Calculated properties

In experiments on In0.8Ga0.2As (alloy, zinc blende, F-43m), the band gap is 0.52 eV (film, 300 K, photoluminescence).
Task: estimate the HSE06 result for an In4GaAs5(100) slab in I-4 (14.2 Å thick layer).
Answer: calculated smallest direct gap 1.330 eV

Q: What does HSE06 give for a MgZnSe2(010) slab in Pmc21 (21.3 Å thick layer)?
A: The ionization potential is 6.48 eV.

Task: estimate the M05 result for Cs2US4 in I4/mmm.
Answer: calculated widest gap near the Fermi level 2.610 eV and calculated gap between filled and empty levels 2.610 eV

Task: estimate the PBEsol+D3(BJ) result for the Sb_Te defect in KTlTe2 in I4/mcm (1 of 16 replaced) (remark: doubtful: it includes the strain energy of another functional's geometry).
Answer: substitution energy 1.38 eV

Q: What does PET-OMAD-S (machine-learned potential) give for HfTiZnGa in I-4m2 (remark: without LO-TO splitting)?
A: The highest zone-center phonon is 239 cm-1.

Q: What does SevenNet-l3i5 (machine-learned potential) give for the Si_C defect (next to 3 Hf and 3 Zr) in Hf3ZrC2N2 in R3m (1 of 8 replaced)?
A: The substitution energy is 2.90 eV.

Q: What does r²SCAN+SOC give for Hg substituting for In in La2InGe2 in P4/mbm (1 in 6)?
A: The density of states within about 0.4 eV of the Fermi level is 0.433 states/eV per atom.

Task: estimate the SOGGA result for an AgMnBr3(110) slab in C2/m (11.5 Å thick layer).
Answer: magnetic moment 1.00 μB/atom

Task: estimate the HISS result for a RuIrCo3(010) slab in Imm2 (5.3 Å thick layer).
Answer: calculated band gap 0.00 eV

Q: What does MACE-MPA-0 (machine-learned potential) give for the Cr_Fe defect in Fe4Pd5 in I4/mmm (1 of 12 replaced) (remark: doubtful: the result may have an error that comes from the set-up or the analysis)?
A: The substitution energy is 0.37 eV.

Task: estimate the PBEsol result for the Ni_Pb defect in galena (PbS) in Fm-3m (1 of 16 replaced).
Answer: calculated gap between filled and empty levels 0.000 eV

Task: estimate the HSE12 result for the Se_Te defect in Ag3GaTe4 in I-42m (1 of 16 replaced).
Answer: density of states within about 0.4 eV of the Fermi level 0.503 states/eV per atom

Task: estimate the PBEsol result for the (101) surface of Sc2NbSi2 in P4/mbm (13.0 Å film).
Answer: surface energy 2.11 J/m2

Task: estimate the HSE06 result for the S_Pb[0] defect (next to 4 S and 2 Se) in Pb4S3Se in Cmmm (supercell size: 32 atoms, reference: pure elements) (remark: doubtful: it includes the strain energy of another functional's geometry).
Answer: formation energy 2.72 eV

Q: What does PBEsol give for the V_Y[0] defect (site 1 of 3) in Y8S7 in I4/mmm (30-atom supercell, S-rich conditions) (remark: doubtful)?
A: The formation energy is -2.10 eV.

Task: estimate the LDA result for a Ta2CN(11-20) slab in P3m1 (8.1 Å thick layer).
Answer: density of states within about 0.2 eV of the Fermi level 0.448 states/eV per atom